Computed values

PBEsol predicts that post-aragonite barium carbonate (remark: doubtful) has a harmonic average of the effective mass of holes over crystal directions of 2.023 m_e.
In the lab, BaSbO3 (breathing-distorted cubic perovskite, Fm-3m) shows a smallest direct gap of 2.54 eV (powder, 300 K, diffuse reflectance spectroscopy). HSE06 gives BaSbO₃ (space group C2/m) a calculated bandgap energy of 1.52 eV.
SevenNet-l3i5 (machine-learned potential) predicts that Mg₂GaAl₃O₈ (space group R3m) ((101̄0) in-plane biaxial strain of +2.4%) has a V/N of 10.2 A^3/atom.
PBEsol predicts that WRu₂Pt (space group Amm2) ((001) in-plane biaxial strain of -1%) has a density of states within about 0.2 eV of the Fermi energy of 0.761 states/eV per atom, an E_strained − E_unstrained of 4.591 meV atom⁻¹ and a direction-averaged in-plane stress σ_ip (positive for tension) of -5.168 GPa.
MACE-MPA-0 (machine-learned potential) gives FePbGe (space group P4₂/mcm) a V/N of 18.6 A^3/atom.
rVV10 gives ScPd2Ga4 (space group R-3m) (remark: doubtful: it includes the strain energy of another functional's geometry) an E_f of -0.54 eV/atom.
HSE06 predicts that BaSrMg₂Si₂ (space group P4mm) (-3.6% [100] uniaxial strain, lateral dimensions fixed) has a calculated bandgap energy of 0.00 eV.
r2SCAN gives Na₄UO₅ (space group I4/m) (+2.25% [001] uniaxial strain, lateral dimensions fixed) (remark: without LO-TO splitting) a highest Γ-point phonon frequency of 676 cm⁻¹.
PBEsol predicts that V₅Ge (space group Cmmm) has a V/N of 13.1 A^3/atom.
HSE06 gives LaPdSb (space group P6₃/mmc) (remark: doubtful: it includes the strain energy of another functional's geometry) an E_f of -1.39 eV/atom.
PBEsol gives W₃Ti₂Si₂C₇ (space group R3m) (uniaxial strain ∥ [0001]: -1%) a calculated bandgap energy of 0.00 eV.
r2SCAN predicts that Pb₅S₂SeTe₂ (space group I4mm) ((110) in-plane biaxial strain of +1.6%) has an electron band mass of 1.33 m_e.
HISS predicts that CaY₂Au₂AgIn₃ (space group Imm2) (remark: doubtful: it includes the strain energy of another functional's geometry) has an energy per atom referenced to the Amm2 atomic arrangement of -3.542 meV atom⁻¹.
SOGGA11 gives Rh₄NiPtAl₆ (space group C2/m) an E_f of -1.00 eV/atom.
SevenNet-0 (machine-learned potential) gives HgIrF6 (space group R-3) a Voigt–Reuss–Hill shear modulus of 7.29 GPa, a Hill Young's modulus E_H of 18.32 GPa, a c11 of 18.43 GPa, a c12 of 2.53 GPa, a c13 of 13.52 GPa and a c33 of 38.68 GPa.
SevenNet-l3i5 (machine-learned potential) predicts that carbon dioxide (space group Pa3̄) (remark: doubtful: it includes the strain energy of another functional's geometry) has a total energy with respect to the P42/mnm structure of -4.87 meV atom⁻¹.